According to EV93, a nanosheet of MnBr2 (space group P63mc) (2 layers) has a total magnetic moment per atom of 1.67 Bohr magnetons per atom.
According to mBEEF, a (010)-oriented surface of AgAlS2 (space group Pna21) (15.7 Å film) (remark: doubtful: it includes the strain energy of another functional's geometry) has a γ_surf of 0.46 J/m2.
According to PET-OMat-S (machine-learned potential), a (100)-oriented surface of Fe4Pt2Pd2Ni (space group C2/m) (21.5 Å film) has a γ_surf of 1.89 J/m2.
According to DFT (LDA), a Bi substitutional on Se (Bi_Se) (site 1 of 2) in a sheet of Zr3S2Se4 (1 in 12) (remark: doubtful) has a vacuum work function of 5.53 eV.
According to DFT (r2SCAN), a P substitutional on S (P_S) (next to 3 La and 3 Y) in La5Y3S8 (space group R-3m) (12.5% P) has a calculated max. energy gap near EF of 0.734 eV and a calculated energy separation between the highest filled and lowest empty states of 0.000 eV.
According to SCAN, Ni substituting for Al (11-fold site) in Cu2Al3 (space group P-3m1) (1 in 18) (remark: doubtful: it includes the strain energy of another functional's geometry) has a substitution energy of -0.80 eV.
According to HSEsol, a (010) film of Mn2Rh3Ge (about 13 Å thick (on the ordered crystal's own axes), with Re for the outermost Mn) has a calculated VBM–CBM gap of 0.00 eV.
According to DFT (PBEsol), LiCoPO4 (space group C2/c) has a maximum local spin moment of 2.546 Bohr magnetons. In experiments on LiCoPO4 (Pnma), the ordered moment is 3.54 μB (for Co, at a low temperature, by neutron diffraction, on a single crystal).
According to optB86b-vdW, CsPbCl2Br (space group P4/mbm) has a directionally averaged hole effective mass (harmonic mean) of 0.267 m0.
According to DFT (PBEsol), a neutral Hf vacancy (V_Hf) (site 2 of 2) in TiHf2NbC4 (space group P2/m) (32-atom cell) has a near-Fermi-level density of states (DOS, window half-width ≈ 0.4 eV) of 0.260 states/eV per atom.
At the DFT (LDA) level, P substituting for C (site 1 of 2) in Nb4GaC3 (space group P63/mmc) (16.7% P) shows a near-Fermi-level density of states (DOS, window half-width ≈ 0.4 eV) of 0.399 states/eV per atom.
According to DFT (PBEsol), a (11-20)-oriented surface of PtAuAg2 (space group R-3m) (4.2 Å film) has a γ_surf of 1.53 J/m2.
According to rVV10, a Hg substitutional on Al (Hg_Al) in HfNb2Al2 (space group P4/mbm) (1 in 12) (remark: doubtful: it includes the strain energy of another functional's geometry) has a substitution energy of 2.09 eV.
At the DFT (PBEsol) level, the (100) surface of CoPtNi2 (space group I-4m2) (3.6 Å film) shows a near-Fermi-level density of states (DOS, window half-width ≈ 0.2 eV) of 1.482 states/eV per atom, a spin polarisation in the vicinity of the Fermi level of -74.33 % and a maximum local spin moment of 2.006 Bohr magnetons.
At the AM05 level, a neutral Pt vacancy (V_Pt) (site 2 of 3) in Ca2Pt4ZnSn3 (space group P-4m2) (30-atom cell) shows a near-Fermi-level density of states (DOS, window half-width ≈ 0.4 eV) of 0.475 states/eV per atom.
At the hybrid DFT (HSE06) level, a Pt substitutional on Ag (Pt_Ag) (site 1 of 2) in Ag2SiS3 (space group Cc) (1 in 12) shows a calculated energy separation between the highest filled and lowest empty states of 1.288 eV, a M_tot per cell of 1 Bohr magnetons and a maximum local spin moment of 0.461 Bohr magnetons.
According to DFT (PBEsol), a neutral C vacancy (V_C) in Ge5Si2C (space group Cm) (32-atom cell, from the pure elements) has a formation energy of -1.23 eV.
According to DFT (PBEsol), an Y substitutional on Sc (Y_Sc) in ScTaN2 (space group P63/mmc) (1 in 8) has a near-Fermi-level density of states (DOS, window half-width ≈ 0.4 eV) of 0.046 states/eV per atom.
At the TM level, Sb substituting for Hf in rock-salt HfC (space group Fm-3m) (1 in 16) (remark: doubtful: it includes the strain energy of another functional's geometry) shows a substitution energy of 6.19 eV.
At the DFT (PBEsol) level, a K substitutional on Ca (K_Ca) (6-fold site) in Ca4PdO6 (space group R-3c) (1 in 16) shows a substitution energy of 4.99 eV.
According to hybrid DFT (HSE06), KNa2YBr6 (space group R3) has a density of 3.194 g/cc, an average nearest-neighbor distance of 2.879 angstrom, an a-axis lattice constant of 7.550 angstrom, a cell parameter along the c axis of 20.64 angstrom and an average distance from Br to its 4 nearest neighbors of 3.041 angstrom.
According to PET-MAD-S 1.6 (machine-learned potential), a (100)-oriented surface of Sr2Ca2Bi2S (space group I4/mmm) (7.8 Å film) has a γ_surf of 0.74 J/m2.
At the DFT (r2SCAN) level, a (001)-oriented surface of Fe2Pt (space group I41/amd) (22.6 Å film) shows a γ_surf of 2.02 J/m2.
According to optB88-vdW+U, neutral interstitial Cu (Cu_i) in Fr2NiCl6 (space group Fm-3m) (36-atom cell) (remark: doubtful) has a M_tot per cell of 0.999 Bohr magnetons and a maximum local spin moment of 1.173 Bohr magnetons.